Within MACE-MPA-0 (machine-learned potential), N3TiZr2 (P-62c, no. 190) is found to have a Voigt–Reuss–Hill shear modulus of 97.73 GPa, a Young's modulus E in the Hill approximation of 256.4 GPa, a highest phonon frequency at q = 0 for the cell used in the calculation of 662.0 cm-1, an alloy formation enthalpy from the P-62m parent compounds TiN and ZrN of 49.64 meV atom⁻¹, a ν_H of 0.312 and an isotropic aggregate V_P of 7.643 km s⁻¹.
A neutral Bi-on-La antisite defect in BiLa2Pd2 (P4/mbm, no. 127) (30-atom supercell) was studied in r²SCAN, where its electronic DOS in a window of about ±0.4 eV centered on the Fermi energy equals 0.540 states/eV per atom.
Ag9Cu (1 1 0) (P4/mmm, no. 123) (t_film = 6.1 Å) was studied in HSE, where its electronic DOS in a window of about ±0.2 eV centered on the Fermi energy equals 0.248 states/eV per atom.
Within r²SCAN, AlCo2Cu2 (0 0 1) (I4/mmm, no. 139) (t_film = 7.1 Å) is found to have an electronic DOS in a window of about ±0.2 eV centered on the Fermi energy of 0.387 states/eV per atom, a spin polarization near the Fermi level of -33.12 % and a highest spin moment of any atom of 1.497 μ_B.
A neutral Hf-on-Mg antisite in MgSc2Hf (P4/mmm) (48-atom cell, from the pure elements) was studied in optB88-vdW (remark: doubtful: it includes the strain energy of another functional's geometry), where its energy of formation equals 1.15 eV.
A neutral Cu-on-Al antisite defect (site 1 of 2) in Al2CoCu4 (I4mm, no. 107) (35-atom supercell) was studied in r²SCAN, where its electronic DOS in a window of about ±0.4 eV centered on the Fermi energy equals 0.399 states/eV per atom, its spin polarization near the Fermi level equals -28.03 %, its total magnetization of the cell equals 9.618 μ_B and its highest spin moment of any atom equals 1.992 μ_B.
Within HSE, the (101) surface of Ca3Al2O6 (I4/mmm) (3.6 Å film) is found to have a theoretical bandgap of 4.57 eV.
AsGa4InP4 (0 1 0) (Cm, no. 8) (t_film = 5.9 Å) was studied in r²SCAN, where its γ_surf equals 0.85 J/m².
Within GGA-PBEsol, CaZn2AlSi (I-4m2) (remark: without LO-TO splitting) is found to have a maximum zone-center phonon frequency (no LO-TO splitting) of 272 cm-1.
As at the S position (next to 2 Mo and 1 V) in a sheet of MoS4V (substituted fraction x = 1/24) was studied in r²SCAN, where its electron work function equals 6.07 eV.
A neutral missing Ti atom in FeGeRuTi (F-43m, no. 216) (32-atom supercell) was studied in DFT-LDA (remark: doubtful: the moment doesn't fit the electron count, so bands are partly filled on this k-mesh), where its total magnetization of the cell equals 3.191 μ_B and its highest spin moment of any atom equals 0.924 μ_B.
A neutral missing W atom in Nb2S5SeW (Cm, no. 8) (36-atom supercell) was studied in r²SCAN+D3(BJ), where its electronic DOS in a window of about ±0.4 eV centered on the Fermi energy equals 0.533 states/eV per atom.
Within r²SCAN, the (110) surface of MoCu (P4/mmm) (7.2 Å film) is found to have an electron work function of 4.26 eV.
Within GGA-PBEsol, a neutral native O interstitial in Engel's salt (KMgH9C2O10) (46-atom simulation cell, with respect to the elemental phases) is found to have an energy of formation of 3.23 eV.
BiGaSe3 (0 1 0) (P21/m, no. 11) (t_film = 3.9 Å) was studied in PET-OMAD-S (machine-learned potential), where its γ_surf equals 0.22 J/m².
Al2Pt3Sc (10-10) (P63/mmc, no. 194) (t_film = 3.7 Å) was studied in DFT-LDA, where its theoretical bandgap equals 0.00 eV.
Within BEEF-vdW, Co at the Rh position in RhV (P4/mmm, no. 123) (substituted fraction x = 1/16) is found to have an electronic DOS in a window of about ±0.4 eV centered on the Fermi energy of 1.116 states/eV per atom.
Pt3Te8 (R-3, no. 148) was studied in GGA-PBEsol, where its formation energy from the elements equals -0.28 eV per atom.
The (001) surface of Ba4GeBr4 (C2/m) (10.0 Å film) was studied in GAM, where its electron affinity χ equals 2.50 eV.
Within r²SCAN, CuSc3 (Pnma, no. 62) is found to have a cell parameter a of 6.247 Å, a lattice constant b of 8.808 Å, a cell parameter along the c axis of 6.077 Å, a density ρ of 3.941 g/cm³, an average nearest-neighbour interatomic distance of 2.592 Å and a shortest interatomic distance of 2.549 Å.
Within MGGAC, ordered In0.5Ga0.5Te (1 0 1) (I4/mcm, no. 140) (t_film = 7.8 Å) is found to have an E_vac − E_VBM of 4.51 eV.
The (100) surface of Pd2NiAu3Sn6 (C2/m) (10.8 Å film) was studied in r²SCAN, where its electron work function equals 4.33 eV.
Within GGA-PBEsol, IrAu8 (I4/mmm) is found to have an electronic DOS in a window of about ±0.4 eV centered on the Fermi energy of 0.552 states/eV per atom, a Voigt–Reuss–Hill shear modulus of 25.53 GPa, a Young's modulus E in the Hill approximation of 73.33 GPa, a second-order elastic constant C11 of 236.4 GPa, a second-order elastic constant C12 of 156.4 GPa and a second-order elastic constant C13 of 182.1 GPa.
In at the Si position in Cu2HgS2Se2Si (Fmm2, no. 42) (substituted fraction x = 1/4) was studied in DFT-LDA (remark: doubtful: it includes the strain energy of another functional's geometry), where its ΔE_sub equals 0.56 eV.
AgHf2S4 (Fd-3m, no. 227) was studied in HSE, where its formation energy from the elements equals -1.40 eV per atom.
Within r²SCAN, Al at the Hg position (7-fold site) in CsHg (P-1, no. 2) (substituted fraction x = 1/16) is found to have a ΔE_sub of 1.04 eV.
Within DFT-LDA, Ba3Ge2Mg (Ibam, no. 72) (remark: doubtful: the gap is so narrow that the bands may be crossed or inverted) is found to have a theoretical bandgap of 0.02 eV.
Within r²SCAN, a neutral missing Se atom in Hg2SeTe2Zn (P3m1, no. 156) (24-atom supercell) is found to have a mean outward relaxation of the nearest neighbours around the defect of -0.192 Å and a maximum change in position of a host atom of 2.478 Å.
Within DFT-LDA, a neutral Ge-on-S antisite (site 1 of 2) in La4GeAsS2 (P2/m) (32-atom cell, from the pure elements) (remark: doubtful: it includes the strain energy of another functional's geometry) is found to have an energy of formation of 3.19 eV.
Hf substituting for La (8-fold site) in La4CuO7 (C2/m) (8.33% Hf) was studied in r²SCAN (remark: doubtful: the result may have an error that comes from the set-up or the analysis), where its average bond length at the dopant site (8 nearest neighbors) equals 2.561 Å.
Ni at the Al position in CaTi2O4-type Al2MgO4 (substituted fraction x = 1/20) was studied in HSE, where its theoretical widest DOS gap near the Fermi level E_F equals 2.713 eV, its theoretical occupied-unoccupied gap equals 2.713 eV, its total magnetization of the cell equals 1 μ_B and its highest spin moment of any atom equals 0.893 μ_B.
Experiment gives In0.2Ga0.8N (alloy, P63mc) a band gap of 2.66 eV (film, 45 nm, band-edge photoluminescence peak). Within r²SCAN, ordered In0.2Ga0.8N (Imm2, no. 44) is found to have a theoretical widest DOS gap near the Fermi level E_F of 1.379 eV and a theoretical occupied-unoccupied gap of 1.379 eV.